HSE06 run on cubic lanthanum ferrite (remark: doubtful: it includes the strain energy of another functional's geometry) finished: formation energy = -2.6 eV per atom [observed: LaFeO3 (Pnma): formation enthalpy -1351 kJ/mol (compiled experimental thermochemistry)]
optB88-vdW run on As2CdNa4 in R-3m, (0001) plane strained biaxially by +1.2% finished: calculated band gap Eg = 0.5 eV
r²SCAN run on In4SnTe4 in Pa-3 finished: hole effective mass (harmonic mean over directions) = 0.274 m_0
vdW-DF-cx run on CoGe4Hf4Ni3 in I-42m finished: density of states within about 0.4 eV of the Fermi energy = 0.632 states/eV per atom
GGA-PBEsol run on La2NP in P4/nmm, at 2 GPa finished: V/N = 23 Å³ per atom
EAM (force field) run on Co4Cu3Ni5 in Pmm2, P = 20 GPa finished: V/N = 10 Å³ per atom
rSCAN run on Cu8V in I4/mmm (remark: doubtful: it includes the strain energy of another functional's geometry) finished: formation energy = 0.1 eV per atom
MS-PBEl run on hcp ruthenium finished: density of states within about 0.2 eV of the Fermi energy = 0.760 states/eV per atom, total energy with respect to the face-centered cubic phase = -119.8 meV per atom
r²SCAN+rVV10 run on S2Se2Ta2Te2W in P3m1 finished: V/N = 23 Å³ per atom
GGA-PBEsol run on B-Ta2O5 in C2/c finished: electron effective mass m* = 1.80 m_0
SCAN+rVV10 run on zinc-blende aluminum nitride, P = 6 GPa finished: calculated min. direct gap = 5.161 eV [observed: AlN (F-43m): smallest direct gap 5.93 eV (film, spectroscopic ellipsometry)]
PET-OMAD-S (machine-learned potential) run on ordered HgGe0.5Si0.5As2 in Aem2 finished: V/N = 25 Å³ per atom
r²SCAN+D3(BJ) run on CNb2Se2 in R-3m, (0001) plane strained biaxially by -1% finished: energy difference ΔE with respect to the unstrained lattice = 3.314 meV per atom, avg. in-plane stress (+ = tension) = -3.033 GPa
MACE-MPA-0 (machine-learned potential) run on Ga3NbSc4 in I4/mmm finished: G_VRH = 42.27 GPa, Hill-averaged Young's modulus = 108.9 GPa, elastic tensor component C11 = 142.4 GPa, elastic tensor component C12 = 35.39 GPa, elastic tensor component C13 = 73.93 GPa, elastic tensor component C33 = 120.5 GPa
GGA-PBEsol run on AlCo2W in Fm-3m finished: formation energy = -0.2 eV per atom
GGA-PBEsol run on AuGa2LaRu in P4/nmm finished: V/N = 20 Å³ per atom
BEEF-vdW run on Fe2Ga2Se5 in P-3m1 (remark: not the ground state) finished: V/N = 24 Å³ per atom
PBE+U run on Fe6Mg4MoO16 in Fmm2 finished: magnetic moment = 0.0 μB/atom
r²SCAN run on Hf3TiFe2 in Amm2, on the lattice of Hf3TiRu2 finished: magnetic moment = 0.4 μB/atom
GGA-PBEsol run on Nb2Sb4Si4TaW in I4mm (remark: without LO-TO splitting) finished: highest optical phonon frequency at Γ = 405 cm⁻¹
HSE06 run on Ca2O6SbSc in P4/mmm finished: calculated band gap Eg = 3.1 eV
PET-OMat-S (machine-learned potential) run on GaNiPdRh in F-43m, (001)-plane biaxial strain: +2%, cell clamped out of plane finished: energy difference ΔE with respect to the unstrained lattice = 11.71 meV per atom, avg. in-plane stress (+ = tension) = 6.590 GPa
r²SCAN run on ordered Al0.2In0.8Sb0.6As0.4 in R3m finished: V/N = 31 Å³ per atom
AM05 run on calcium titanate (CaTiO3) in Amm2 finished: electron effective mass m* = 0.67 m_0
r²SCAN run on Ag6O6Se in R-3, (11-20) plane strained biaxially by +1% finished: energy difference ΔE with respect to the unstrained lattice = 0.476 meV per atom, avg. in-plane stress (+ = tension) = 0.679 GPa
r²SCAN+rVV10 run on CoV7 in Im-3m finished: density of states within about 0.2 eV of the Fermi energy = 1.209 states/eV per atom
HSE06 run on Al2F8Hf in C2/m, at the lattice parameters of HfGa2F8 finished: calculated min. direct gap = 4.030 eV, hole effective mass (harmonic mean over directions) = 1.783 m_0
r²SCAN run on CoPt6Sn in P4/mmm finished: V/N = 15 Å³ per atom
HSE06 run on RuTi3Zn2 in P4/mmm, +3% axial strain in the [001] direction finished: calculated band gap Eg = 0.0 eV
CHGNet 0.3.0 (machine-learned potential) run on ordered Al0.5In0.5Bi2Se4 in P2/m, +2% axial strain in the [100] direction finished: V/N = 27 Å³ per atom
PET-OMat-S (machine-learned potential) run on BaAgCu2 in R-3m finished: formation energy = -0.1 eV per atom
PET-OMat-S (machine-learned potential) run on Co4Ni3 in Cm finished: bulk modulus = 178 GPa